Calculated properties

Formula & Space group & Case & experimental value & Theory & Result \\
\hline
Co$_{2}$MnPt$_{8}$ & C2/m, No. 12 & - & - & DFT-PBEsol & lattice constant a 13.82 Å; lattice constant b 3.840 Å; lattice constant c 6.080 Å; density 18.52 g/cm³; mean distance to the nearest neighbour 2.647 Å; β of the conventional cell 105.6 ° \\
TiCo4Ge3 & I4/mmm & +1.2% biaxial strain in the (001) plane & - & DFT-PBEsol & lattice constant a 4.128 Å; lattice constant c 11.28 Å; density 8.665 g/cm³; mean distance to the nearest neighbour 2.470 Å; shortest distance from Ti to its first shell of neighbours 2.510 Å; longest distance from Ti to its first shell of neighbours 2.919 Å \\
AlO$_{4}$W & Cmmm, No. 65 & - & AlO4W (C2/m): density 7.69 g/cm³ (single crystal) & DFT-r2SCAN & lattice constant a 6.333 Å; lattice constant b 6.635 Å; lattice constant c 2.827 Å; density 7.682 g/cm³; mean distance to the nearest neighbour 1.896 Å; shortest distance from Al to its first shell of neighbours 1.894 Å \\
C$_{2}$H$_{12}$B$_{2}$N$_{2}$ & P2$_{1}$/c, No. 14 & - & a = 4.576, b = 6.811 Å (single crystal, 100 K, single-crystal diffraction, on the paper's own axes) & HSE06+D3 & lattice constant a 4.483 Å; lattice constant b 6.693 Å; lattice constant c 9.674 Å; density 1.097 g/cm³; mean distance to the nearest neighbour 1.111 Å; β of the conventional cell 116.6 ° \\
C$_{30}$H$_{10}$F$_{6}$N$_{2}$O$_{4}$S$_{2}$ & P2$_{1}$/c, No. 14 & at 2 GPa & C30H10F6N2O4S2 (P21/c): a = 18.764, b = 4.777, c = 13.468 Å (single crystal, 296 K, single-crystal X-ray diffraction, on the paper's own axes) & r2SCAN+D3(BJ) & lattice constant a 17.23 Å; lattice constant b 4.764 Å; lattice constant c 12.89 Å; density 2.013 g/cm³; mean distance to the nearest neighbour 1.244 Å; shortest distance from H to its first shell of neighbours 1.076 Å \\
C$_{12}$H$_{8}$O$_{4}$S$_{4}$ & C222$_{1}$, No. 20 & -2.4% biaxial strain in the (001) plane & C12H8O4S4 (C2221): a = 3.999, b = 29.96, c = 10.493 Å (293 K, diffraction, on the paper's own axes) & r2SCAN+D3(BJ) & lattice constant a 3.842 Å; lattice constant b 29.05 Å; lattice constant c 10.40 Å; density 1.971 g/cm³; mean distance to the nearest neighbour 1.260 Å; shortest distance from O to its first shell of neighbours 0.973 Å \\
S$_{2}$Se$_{2}$Te$_{2}$Zr$_{3}$ & P3m1, No. 156 & P3m1 order with 16% unlike pairs & - & r2SCAN+D3(BJ) & lattice constant a 3.708 Å; lattice constant c 20.25 Å; density 5.171 g/cm³; mean distance to the nearest neighbour 2.739 Å \\
HfNiSi$_{4}$Zr$_{2}$ & Pm, No. 6 & -1.5% biaxial strain in the (010) plane & - & DFT-r2SCAN & lattice constant a 5.012 Å; lattice constant b 3.795 Å; lattice constant c 6.965 Å; density 6.759 g/cm³; mean distance to the nearest neighbour 2.474 Å; shortest distance from Si to its first shell of neighbours 2.265 Å \\
Zn2Sc3AlO8 & R-3m & - & - & DFT-r2SCAN & lattice constant a 6.121 Å; lattice constant c 14.66 Å; density 4.404 g/cm³; mean distance to the nearest neighbour 1.987 Å \\
C5H10N2Te2 & C2/c & at 4 GPa & - & r2SCAN+D3(BJ) & lattice constant a 9.960 Å; lattice constant b 9.123 Å; lattice constant c 7.480 Å; density 3.454 g/cm³; mean distance to the nearest neighbour 1.239 Å; shortest distance from Te to its first shell of neighbours 2.210 Å \\
Br$_{6}$HfLi$_{2}$ & P$\bar{3}$1m, No. 162 & - & - & rev-vdW-DF2 & lattice constant a 6.642 Å; lattice constant c 6.244 Å; density 4.677 g/cm³; mean distance to the nearest neighbour 2.641 Å \\
orthorhombic barium disilicide & - & +3.6% biaxial strain in the (100) plane & BaSi2 (Pnma): a = 8.92, b = 6.75, c = 11.57 Å (diffraction, on the paper's own axes); unstrained BaSi2 (orthorhombic BaSi2 type, Pnma): density 3.68 g/cm³ & DFT-r2SCAN & lattice constant a 8.793 Å; lattice constant b 6.992 Å; lattice constant c 12.01 Å; density 3.481 g/cm³; mean distance to the nearest neighbour 2.736 Å; shortest distance from Si to its first shell of neighbours 2.397 Å \\